Computed values

| formula | symmetry | case | measured | method | remark | result |
|---|---|---|---|---|---|---|
| MnPt₆In | P4/mmm | - | - | SevenNet-0 (machine-learned potential) | without LO-TO splitting | highest phonon wavenumber at q = 0 (without LO–TO splitting) 170 cm^-1 |
| SrCaV2O7 | C2 | - | - | HSE06 | - | Debye temperature from elastic constants 396.9 K |
| Y₂Sb₂Te₃ | R3̄m | - | - | rVV10 | without LO-TO splitting | highest phonon wavenumber at q = 0 (without LO–TO splitting) 167 cm^-1 |
| LiAgSiSSe₂ | P2₁ | - | - | PBEsol | - | CBM effective mass 0.26 m_0 |
| MgNi₂O₃ | Immm | - | - | PBEsol | - | formation energy per atom -1.33 eV per atom |
| ScSb₂ | P4/nmm | - | - | PBEsol | - | bulk modulus 73 GPa |
| Ti₆NbAl₅ | Cmmm | (010) biaxial strain, ε∥ = +2.4%, ε⊥ = 0 | - | PET-OMAD-S (machine-learned potential) | - | E_strained − E_unstrained 14.72 meV atom⁻¹; average in-plane stress (σxx + σyy)/2 (tensile > 0) 5.813 GPa |
| CuPtNi2Al2 | Amm2 | +0.8% uniaxial strain along [001] | - | LDA | - | density of states N(E) averaged over approximately EF ± 0.2 eV 0.441 states/eV per atom |
| Fe₄InGaN₂ | P6̄m2 | - | - | r2SCAN | doubtful | VRH shear modulus G 61.25 GPa; Hill Young's modulus EH 163.5 GPa; C11 250.0 GPa; C12 133.7 GPa; C13 110.8 GPa; C33 271.0 GPa |
| Sc₂HfZr₃Zn₆ | I4mm | (001) biaxial strain, ε∥ = +2%, ε⊥ = 0 | - | PET-OMat-S (machine-learned potential) | - | E_strained − E_unstrained 8.652 meV atom⁻¹; average in-plane stress (σxx + σyy)/2 (tensile > 0) 3.581 GPa |
| SrCa₃Hf₄Sb₈ | R3̄m | at 6 GPa | - | r2SCAN | - | cell volume per atom 26.2 Å3/atom |
| InGa3Sb3As | R3m | - | - | EV93 | doubtful: the gap is so narrow that the bands may be inverted | CBM effective mass 0.02 m_0 |
| Ba₅SrLa₂In₈ | I4/mmm | +1% isotropic strain within the (100) plane | - | r2SCAN | - | lattice parameter c 33.62 Å; density 5.585 g/cm³; mean NN distance 3.543 Å; minimum first-shell coordination distance d_min of Ba 3.574 Å; longest Ba–X distance (X = first-shell neighbor) 4.375 Å; perpendicular strain ε⊥ along the (100) normal -0.385 % |
| MnCo₂Sn | Fm3̄m | +1.5% isotropic strain within the (111) plane | unstrained MnCo2Sn (Fm-3m): saturation moment per atom 1.27 μB (saturation magnetisation) | PBEsol | - | net spin moment 1.26 Bohr magnetons per atom |
| HfZrTi₂Pd₄Cu₄Al₄ | I4̄2m | - | - | PBEsol | - | formation energy per atom -0.58 eV per atom |
| Ga3Al5PAs7 | Pm | +0.8% uniaxial strain along [001] | - | HSE06 | - | longest P–X distance (X = first-shell neighbor) 2.415 Å; mean strain normal to the load axis -0.165 % |
| InAl₄AsPSb₃ | P1 | ordered P1 structure with 80% unlike-atom pairs | - | PBEsol | - | CBM effective mass 0.22 m_0 |
| Cs₂NaBi | P6₃/mmc | - | - | HSE06 | - | computed minimum direct energy gap 0.542 eV; VRH shear modulus G 6.18 GPa; Hill Young's modulus EH 15.31 GPa; C11 20.93 GPa; C12 7.49 GPa; C13 5.91 GPa |
| Mg2Cu | P4/mmm | - | - | RPA@r2SCAN | - | relative energy vs. the P3̄m1 polymorph -61.01 meV atom⁻¹ |
| HfSiC₂ | P6₃mc | - | - | PET-OMAD-S (machine-learned potential) | - | cell volume per atom 13.0 Å3/atom |
| LiHg2TlS4 | I-42m | - | - | r2SCAN | without LO-TO splitting | highest phonon wavenumber at q = 0 (without LO–TO splitting) 361 cm^-1 |
| Sc₂FeVO₆ | R3 | - | - | PBEsol | doubtful | cell volume per atom 10.6 Å3/atom |
| TiCo4Pt | F-43m | - | - | vdW-DF-C09 | - | net spin moment 0.89 Bohr magnetons per atom |
| Cu₄AsN₇ | R3 | - | - | vdW-DF-C09 | - | density of states N(E) averaged over approximately EF ± 0.4 eV 0.285 states/eV per atom |